At the r2SCAN+rVV10 level, KVOF3 (space group Cmc21) shows a crystallographic density D_x of 3.05 g cm⁻³, an energy relative to competing phases of 51 meV atom⁻¹ and an E_coh of 4.97 eV atom⁻¹.

According to DFT-r2SCAN, NaCu6As3 (space group P31m) has a formation energy from the elements of -0.10 eV atom⁻¹.

At the r2SCAN+rVV10 level, TlAlBr4 (space group Pnna) shows a formation energy from the elements of -1.21 eV atom⁻¹.

According to DFT-r2SCAN, KHgBi (space group P63/mmc) has a formation energy from the elements of -0.38 eV atom⁻¹.

According to DFT-PBE, K2S2O7 (space group Cm) has a mean atomic volume of 18.7 Å³/atom. Experimentally, K2S2O7 (C2/c) has a volume of 14.95 Å³/atom (diffraction).

At the DFT-r2SCAN level, Na5LiSi2O7 (space group P1) shows a theoretical band gap of 4.01 eV.

At the a study of an altermagnet's splitting in HSE06 (with r2SCAN's k-mesh correction) level, LaCrOTe2 (space group Pnma) (remark: from a coarse k-mesh) shows a HSE06 mean altermagnetic band splitting of 0.049 eV.

At the DFT-PBE level, K3LuCl6 (space group R-3c) shows a net magnetic moment μ of 0.00 μB per atom.